Calculated properties

When GaAl2 (space group I4/mmm, No. 139) (P = 4 GPa) is calculated with DFT (r2SCAN), the cell volume per atom is 15.5 Å3/atom.

When HfWO4 (space group P21/c) is calculated with DFT (PBE), the cell volume per atom is 12.1 Å3/atom.

We ran DFT (PBEsol) on ordered GaP0.4As0.6 (space group R3m, No. 160) (+0.75% uniaxial deformation along [11-20]) and found that its cell volume per atom is 21.7 Å3/atom.

We ran DFT (PBE) on Y2ScNbO7 (space group Cm, No. 8) and found that its cell volume per atom is 16.1 Å3/atom.

We ran r2SCAN+rVV10 on SnMoTe4 (space group P21/m, No. 11) (P = 4 GPa) and found that its cell volume per atom is 26.0 Å3/atom.

When La2ScAlO6 (space group I4/m) (+2% biaxial strain in the (001) plane) is calculated with DFT (PBEsol), the cell volume per atom is 12.2 Å3/atom.

We ran DFT (PBE) on zirconium silicate (space group P21, No. 4) and found that its cell volume per atom is 17.5 Å3/atom. In experiments on ZrSiO4 (I41/amd), the volume is 10.90 Å³/atom (diffraction).

When Na2SrSiS4 (space group P-42c, No. 112) is calculated with DFT (PBEsol), the cell volume per atom is 25.4 Å3/atom.

We ran DFT (PBEsol) on Ba2Ag2PBi (space group P-6m2, No. 187) ((11-20) biaxial strain, ε = -0.75%) and found that its cell volume per atom is 28.4 Å3/atom.

When wurtzite gallium phosphide is calculated with DFT (PBE), the cell volume per atom is 21.0 Å3/atom. Experiment gives GaP (F-43m) a volume of 20.24 Å³/atom (diffraction).

When Y3GaN4 (space group P3m1, No. 156) (P = 16 GPa) is calculated with PET-OMat-S (machine-learned potential), the cell volume per atom is 14.5 Å3/atom.

When ordered Mg0.5Cd0.5Se (space group P3m1, No. 156) is calculated with PET-OMAD-S (machine-learned potential), the cell volume per atom is 27.2 Å3/atom.

We ran MACE-MPA-0 (machine-learned potential) on Ba4Cu2O3S3 (space group Cm, No. 8) and found that its cell volume per atom is 22.7 Å3/atom.

We ran SevenNet-0 (machine-learned potential) on Sn2ZrTiO6 (space group Amm2, No. 38) ((001) biaxial strain, ε = +0.75%) and found that its cell volume per atom is 14.5 Å3/atom.

When ordered CoGe0.25Si0.75 (space group R3, No. 146) ((0001) biaxial strain, ε = -0.75%) is calculated with DFT (r2SCAN), the cell volume per atom is 10.8 Å3/atom.

When LiNbO3-type magnesium metasilicate is calculated with PBE+D3(BJ), the cell volume per atom is 8.5 Å3/atom. In the lab, MgSiO3 (Pbca) shows a volume of 10.39 Å³/atom (diffraction).

We ran DFT (PBEsol) on HfNb2 (space group Fd-3m, No. 227) and found that its cell volume per atom is 19.2 Å3/atom.

We ran DFT (PBE) on Mg2SeS (space group P4/mmm) and found that its cell volume per atom is 19.4 Å3/atom.

When GaN (space group P63/mmc) (started as NiAs type) is calculated with DFT (PBE), the cell volume per atom is 10.0 Å3/atom. Experimentally, GaN (P63mc) has a volume of 11.52 Å³/atom (diffraction).

We ran PET-OMat-S (machine-learned potential) on ordered NiGe0.5Si0.5 (space group Pmm2, No. 25) ((001) biaxial strain, ε = +1%) and found that its cell volume per atom is 12.6 Å3/atom.

We ran r2SCAN+D3(BJ) on ordered MoS0.5Se1.5 (space group P-3m1, No. 164) ((0001) biaxial strain, ε = +0.75%) and found that its cell volume per atom is 20.0 Å3/atom.

When tetragonal CsO2 (space group I4/mmm) (at 0.5 GPa) is calculated with PET-OMAD-S (machine-learned potential), the cell volume per atom is 21.7 Å3/atom. In the lab, CsO2 (I4/mmm) at ambient pressure shows a volume of 24.55 Å³/atom (diffraction).

When MoW3S8 (space group Imm2) (-3% biaxial strain in the (010) plane) is calculated with PET-MAD-S 1.6+D3(BJ) (machine-learned potential), the cell volume per atom is 17.0 Å3/atom.

When ordered CuI0.25Cl0.75 (space group P-43m, No. 215) ((111) biaxial strain, ε = -1%) is calculated with DFT (PBEsol), the cell volume per atom is 20.4 Å3/atom.